Task: estimate the r²SCAN result for K1 Li1 O1 (Cmce).
Answer: unit-cell parameter a 8.585 Å, b 6.357 Å, length of lattice vector c 6.392 Å, mass density 2.362 g/cm^3, ⟨dNN⟩ 2.173 Å and shortest K–neighbor distance in the first coordination shell 2.802 Å

Q: What does HSE give for TiSTe (P-6m2)?
A: The calculated energy gap is 0.00 eV.

Experiment gives VPt3 (phase not stated) an ordered moment of 1 μB (for V, 1.7 K, atomically ordered).
Task: estimate the r2SCAN+SOC result for D022 VPt3 (I4/mmm).
Answer: density of states within about 0.2 eV of the Fermi energy 0.781 states/eV per atom, maximum spin magnetic moment on a single atom 1.287 μ_B and maximum on-site orbital magnetic moment (absolute value) 0.058 μ_B

Q: What does GGA-PBEsol give for Al1 In1 Mn1 (Pmmm)?
A: The unit-cell parameter a is 4.420 Å, the b is 4.420 Å, the length of lattice vector c is 5.513 Å, the mass density is 6.066 g/cm^3 and the ⟨dNN⟩ is 2.603 Å.

Q: What does r2SCAN+D3(BJ) give for HfZrTiS6 (P3m1) (+1.5% uniaxial strain along [11-20])?
A: The softest optical mode frequency at q = 0 (negative if unstable) is 20.41 cm^-1.

Q: What does PET-MAD-S 1.6 (machine-learned potential) give for Sc2SbS (R3m)?
A: The softest optical mode frequency at q = 0 (negative if unstable) is 157.2 cm^-1.

Q: What does r²SCAN give for Hf2 Hg3 In6 La1 (C2/m)?
A: The average volume per atom is 23.1 Å3/atom.

Q: What does PET-OMat-S (machine-learned potential) give for wurtzite SiGe (P63mc) (-2.4% biaxial strain in the (0001) plane)?
A: The average volume per atom is 21.1 Å3/atom.

Task: estimate the PET-MAD-S 1.6 (machine-learned potential) result for Bi2 K2 Pb1 (Ibam).
Answer: average volume per atom 44.9 Å3/atom

Q: What does r2SCAN+D3(BJ) give for ordered Ge0.5Sn0.5O2 (Cc)?
A: The ΔEf is -1.58 eV/atom.

Task: estimate the r2SCAN+D3(BJ) result for Cu2 S1 Te2 Zr1 (C2/m) (remark: doubtful: it includes the strain energy of another functional's geometry).
Answer: ΔEf -0.76 eV/atom

Q: What does HSE give for CaMg3H4N4 (P2)?
A: The softest optical mode frequency at q = 0 (negative if unstable) is 177.5 cm^-1.

Q: What does CHGNet 0.3.0 (machine-learned potential) give for Ba1 Ni2 P2 (I4/mmm)?
A: The softest optical mode frequency at q = 0 (negative if unstable) is 70.01 cm^-1.

Task: estimate the GGA-PBEsol result for La1 Si1 Zn1 (Imma).
Answer: softest optical mode frequency at q = 0 (negative if unstable) 76.51 cm^-1, e-ph coupling constant 0.333 and mean free path of electrons at 300 K 5.839 nm

In the lab, ZrO2 (monoclinic, P21/c) shows a highest zone-centre phonon of 753 cm⁻¹ (powder, Raman spectroscopy).
Task: estimate the GGA-PBEsol result for anatase-type zirconium oxide (remark: without LO-TO splitting).
Answer: top zone-centre optical mode 612 cm^-1

Q: What does HISS+SOC give for HfTaIn4 (P4/mmm) (+1% biaxial strain in the (001) plane)?
A: The calculated energy gap is 0.00 eV.

Task: estimate the M06-SX result for Cl1 Se2 (C2/m).
Answer: calculated minimum direct band gap 2.304 eV

Q: What does GGA-PBEsol give for pyrite-type GeN2 (Pa-3)?
A: The average volume per atom is 8.6 Å3/atom.

Q: What does HSE give for Al1 Pt2 Sr1 Ti1 (I-4m2)?
A: The B0 is 103 GPa.

Task: estimate the r²SCAN result for ordered TaW0.5Mo0.5 (P4mm).
Answer: average volume per atom 16.8 Å3/atom

Q: What does PET-OMat-S (machine-learned potential) give for Au1 Ga1 Mg2 Pt1 (C2/c)?
A: The S-wave velocity of the polycrystalline material is 1.903 km s⁻¹ and the Debye temperature from elastic constants is 239.8 K.

When CaRuO3 (Pnma) is measured, the band gap is 0 eV (a metal, no gap).
Q: What does GGA-PBEsol give for post-perovskite calcium ruthenium trioxide (remark: doubtful: a missing or small moment may come from starting with too little spin, or none)?
A: The calculated energy gap is 0.00 eV.

Q: What does r²SCAN give for Hf1 Mg1 Ni2 (Fm-3m)?
A: The ΔEf is -0.32 eV/atom.

Q: What does BEEF-vdW give for Cl2 O2 Pb2 Zn1 (C2/m)?
A: The hole conductivity effective mass (directional harmonic mean) is 1.259 m0, the G_VRH is 14.78 GPa, the E_Hill is 37.46 GPa and the Poisson's ratio from the Hill-averaged bulk and shear moduli is 0.268.

Task: estimate the GGA-PBEsol result for HgZn5Se6 (C222).
Answer: ΔEf -0.58 eV/atom

In experiments on LuTaO4 (phase not stated), the density is 9.75 g/cm³.
Task: estimate the HSE result for LuTaO4 (I-4m2).
Answer: mass density 8.148 g/cm^3, ⟨dNN⟩ 2.003 Å, unit-cell parameter a 3.965 Å, length of lattice vector c 10.89 Å and avg. NN distance at the Lu site (6 neighbors) 2.223 Å

Q: What does optB88-vdW+U give for KSrZr2O6 (P4/mmm)?
A: The density of states within about 0.2 eV of the Fermi energy is 0.573 states/eV per atom.

Q: What does r2SCAN+rVV10 give for Hf2 Mo1 (I4/mmm)?
A: The ΔEf is 0.00 eV/atom.

Task: estimate the EV93 result for As1 Cu1 O4 Pb1 (P-1) (biaxial ε∥ = +0.75%, (001) plane) (remark: doubtful: a label or description may not fit the structure that was computed).
Answer: calculated minimum direct band gap 2.249 eV

Task: estimate the r2SCAN+rVV10 result for ThCr2Si2-type SrCo2Si2 (+1% biaxial strain in (001), no Poisson relaxation).
Answer: density of states within about 0.2 eV of the Fermi energy 0.389 states/eV per atom, strain energy 3.031 meV/atom and ⟨σ∥⟩ (tension positive) 2.840 GPa

Measurements on BaZnF4 (Cmc21) find a volume of 14.85 Å³/atom (295 K, diffraction).
Q: What does GGA-PBEsol give for barium zinc fluoride (Cmcm)?
A: The average volume per atom is 14.4 Å3/atom.

Q: What does r²SCAN give for Mg4Zn2S3Se3 (P3m1)?
A: The average volume per atom is 23.3 Å3/atom.